Computed values

Within PBE, 3R-CuRhO2 (under biaxial strain of +2.4% in the (0001) plane) is found to have an a of 3.197 Å, a length of lattice vector c of 16.85 Å, a ρ of 6.628 g/cm3, a ⟨dNN⟩ of 1.905 Å, a shortest O nearest-neighbour distance of 1.846 Å and a longest O bond length in the first coordination shell of 2.082 Å. Experimentally, unstrained CuRhO2 (R-3m) has a = 3.08, c = 17.09 Å.
Zn5S4Te in I-4m2, #119 (under biaxial strain of +1.5% in the (001) plane) was studied in PET-OMAD-S (machine-learned potential), where its E_strain equals 2.386 meV/atom and its half-trace of the in-plane stress tensor (compression negative) equals 1.204 GPa.
Within MACE-MPA-0 (machine-learned potential), V2Al in P4_2/mnm, #136 is found to have an E_form of -0.16 eV/atom.
wurtzite AlSb (under biaxial strain of +2.4% in the (11-20) plane) was studied in PBE, where its E_strain equals 10.92 meV/atom and its half-trace of the in-plane stress tensor (compression negative) equals 2.381 GPa.
Mn2FeO3 in P2/m, #10 (under biaxial strain of -0.75% in the (001) plane) was studied in PBE, where its total magnetic moment per atom equals 2.20 μ_B/atom.
Mn3Co3Pt2 in P4mm (+2.4% uniaxial strain along [110]) was studied in PBE (remark: not the ground state), where its total magnetic moment per atom equals 2.07 μ_B/atom.
Within HSEsol, Sc3In2N5 in R-3m, #166 is found to have a calculated minimum direct energy gap of 3.047 eV.
InSb-I was studied in PBE+D3(BJ), where its bulk modulus B0 equals 41 GPa. Measurements on InSb (F-43m) find a bulk modulus of 48.1 GPa (single crystal, 0 K, ultrasonic pulses).